Within PBE, In4GaBi5 in I-4m2 is found to have a lowest optical phonon at the zone centre (negative if imaginary) of 21.87 cm⁻¹.
Mo3HfN4 in P-3m1 (+2.25% shear deformation between [1-100] and [0001]) was studied in PBE, where its computed band gap equals 0.00 eV.
Within PBE+U, MgCr2O4 in I41/amd is found to have a formation energy of -2.63 eV per atom. Experimentally, MgCr2O4 (Fd-3m) has a formation enthalpy of -418.54 kcal/mol (298 K).
In5AgTe3 in P-62m was studied in LAK, where its computed band gap equals 0.00 eV.
GeZrO4 in Cmmm (+2% strain along the [010] axis, no transverse cell relaxation) was studied in PBEsol, where its static dielectric constant equals 28.8.
V3PdCu3Mg in P4mm (-1.2% biaxial strain in the (001) plane) was studied in PBEsol, where its volume equals 13.1 Å³ per atom.
ordered Si0.5Ge0.125Sn0.375 in Cm was studied in GFN1-xTB (tight binding), where its lowest optical phonon at the zone centre (negative if imaginary) equals -35.42 cm⁻¹.
w-BN in P63mc was studied in GFN1-xTB (tight binding), where its bulk modulus equals 388 GPa. Experiment gives it a bulk modulus of 400 GPa (wurtzite, 300 K).
Within rev-vdW-DF2, CrVS4 in P-6m2 is found to have a density of states within about 0.2 eV of the Fermi level of 0.421 states/eV per atom, a spin polarisation near the Fermi level of -17.63 % and a largest spin moment on one atom of 0.467 μB.
Within HSE06@PBE, Mg3Cd5O8 in Pm (on the lattice of Mg3Zn5O8) is found to have a computed smallest direct gap of 1.998 eV.
Within EAM (force field), NiPtCoFe3 in P4mm (remark: doubtful: it relaxed to a cell whose proportions differ from the given one's by over 8%) is found to have a volume of 11.6 Å³ per atom.
ordered W0.5Mo0.5O3 in Cmcm (Cmcm-ordered, unlike-pair fraction 100%) was studied in revPBE (remark: doubtful: it includes the strain energy of another functional's geometry), where its energy relative to the Pmm2 order equals 2.553 meV/atom.
ordered Sc0.5In0.5N in P4/mmm (under uniaxial strain of -0.5% in the [001] direction) was studied in LDA, where its lattice constant a equals 3.191 Å, its lattice constant c equals 4.537 Å, its density equals 6.749 g/cm³, its mean distance to the nearest neighbour equals 2.256 Å, its shortest distance from N to its first shell of neighbours equals 2.256 Å and its longest distance from N to its first shell of neighbours equals 2.269 Å.
Within PBE0@PBE, a nanosheet of ordered InSe0.5S0.5 is found to have a computed band gap of 3.40 eV.
SnSi3O8 in Fmm2 was studied in HSE06@PBE, where its computed smallest direct gap equals 5.479 eV.
Within PBEsol, Y3TaO7 in Cmcm is found to have an energy relative to the C2221 structure of 2.73 meV/atom.
Within rSCAN, shandite-type In2Co3S2 (+2.25% shear deformation between [0001] and [11-20]) is found to have a density of states within about 0.2 eV of the Fermi level of 0.644 states/eV per atom.
ordered Ge0.1Si0.9 in I-4m2 (under uniaxial strain of -1.6% in the [100] direction) was studied in GFN1-xTB (tight binding) (remark: doubtful), where its mean electron effective mass equals 0.43 electron masses.
Within PET-MAD-S 1.6 (machine-learned potential), ordered GaP0.5As0.25Sb0.25 in Cm is found to have a volume of 22.9 Å³ per atom.
Fe3Co4Ni2Si3 in P-3m1 was studied in PBEsol (remark: doubtful: it includes the strain energy of another functional's geometry), where its formation energy equals -0.38 eV per atom.
ordered Ba0.5Sr0.5TiO3 in P4/mmm was studied in PBE, where its density equals 5.456 g/cm³, its mean distance to the nearest neighbour equals 2.146 Å, its lattice constant a equals 3.988 Å, its lattice constant c equals 7.972 Å and its mean distance from the Ti site to its 6 nearest neighbours equals 1.994 Å.
Within LDA, a sheet of GeSb2S4 (on the lattice of GeSb2Se4) (remark: doubtful) is found to have a density of states within about 0.2 eV of the Fermi level of 0.147 states/eV per atom.
AuYO2 in P63/mmc ((0001)-plane biaxial strain: -1.5%) was studied in LDA, where its computed smallest direct gap equals 2.630 eV.
Within r2SCAN, Zr2PbBaO6 in Cmmm is found to have a mean electron effective mass of 0.61 electron masses.
ScLi2AsS4 in C2/m was studied in MACE-MPA-0 (machine-learned potential), where its bulk modulus equals 58 GPa.
Within PET-OMAD-S (machine-learned potential), TiS in P63/mmc (remark: without LO-TO splitting) is found to have a highest zone-center phonon frequency of 355 cm⁻¹.
Ag8LuKSb4 in C2/m (under 6 GPa pressure) was studied in PBE, where its longest distance from K to its first shell of neighbours equals 3.777 Å and its change in volume equals -8.892 %.
A nanosheet of InAsS4 (+2% in-plane biaxial strain) was studied in PBE+D3, where its work function equals 6.27 eV.
Within CHGNet 0.3.0 (machine-learned potential), GeSi5N8 in Pm (+0.8% uniaxial strain along [100]) is found to have a volume of 11.0 Å³ per atom.
Within PET-MAD-S 1.6 (machine-learned potential), hexagonal silver(I) oxide (under uniaxial strain of -2% in the [11-20] direction) is found to have a volume of 14.1 Å³ per atom. When unstrained Ag2O (Pn-3m) is measured, the volume is 17.50 Å³/atom (diffraction).
Within PBE+U, SrEu2Ge3O9 in C2/c is found to have a largest spin moment on one atom of 6.730 μB.
Within MACE-MPA-0 (machine-learned potential), ordered Mg0.5Zn0.5O in Pmn21 is found to have a shear modulus (Hill average) of 43.86 GPa and a Young's modulus (Hill average) of 117.8 GPa.